Calculations on a neutral As-on-Ga antisite (site 4 of 5) in Ga5AlAs6 (space group P3m1) (36-atom cell) with PBEsol yield an average outward displacement of the defect's nearest neighbors of 0.118 angstrom and a maximum change in position of a host atom of 0.135 angstrom. With LDA, we obtain for the (11-20) surface of sodium palladium carbide (Na2PdC2) (space group #164) (4.5 Å thick film) (remark: doubtful: it includes the strain energy of another functional's geometry) a surface formation energy of 0.46 J m⁻². With PET-OMat-S (machine-learned potential), we obtain for Sb2MnFeO6 (space group #146) (remark: not the ground state) an average volume per atom of 13.6 A^3/atom. Calculations on a sheet of WMoS4 (space group Cm) (2 layers) with HSE06@PBE (remark: doubtful) yield an EA of 3.72 eV. Calculations on a free-standing 2D crystal of Ge2MnTe4 (space group #160) (2-layer) with rev-vdW-DF2 yield an average nearest-neighbor distance ⟨d_NN⟩ of 2.753 angstrom, a z_max − z_min of the atomic positions of 24.02 angstrom and an average interlayer spacing of 13.45 angstrom. With PET-MAD-S 1.6+D3(BJ) (machine-learned potential), we obtain for gallium aluminum selenide (GaAlSe3) (space group #8) an average volume per atom of 22.2 A^3/atom. With LDA, we obtain for the neutral Ti_i defect in TiSn2S4Se2 (space group #156) (periodic cell with 36 atoms) (remark: doubtful: the moment doesn't fit the electron count, so bands are partly filled on this k-mesh) a net μ_spin per cell of 0.625 μ_B and a largest single-site spin moment (m_max) of 0.175 μ_B. With PBE, we obtain for the Pb_Sc defect in scandium zinc indium oxide (ScZnInO4) (space group #160) (substituted fraction x = 1/4) a calculated widest DOS gap near the Fermi level E_F of 0.647 eV and a calculated energy gap between occupied and unoccupied states of 0.000 eV. With PBEsol, we obtain for the (110) surface of strontium copper antimonide (SrCu2Sb2) (space group #129) (9.0 Å thick film) a density of electronic states g(E) within roughly 0.2 eV on either side of the Fermi level of 0.413 states/eV per atom. With LDA, we obtain for ZnSiN2 (11-20) (space group #156) (7.7 Å thick film) (remark: doubtful: it includes the strain energy of another functional's geometry) a surface formation energy of 1.41 J m⁻². Calculations on wurtzite GaN with vdW-DF-cx yield an average volume per atom of 11.7 A^3/atom. Experiment gives it a volume of 11.52 Å³/atom (diffraction). With LDA, we obtain for a free-standing 2D crystal of ordered GeS0.5Se0.5 (space group #26) (1 layer thick) (remark: doubtful: it includes the strain energy of another functional's geometry) an energy of cleavage of 0.48 J m⁻².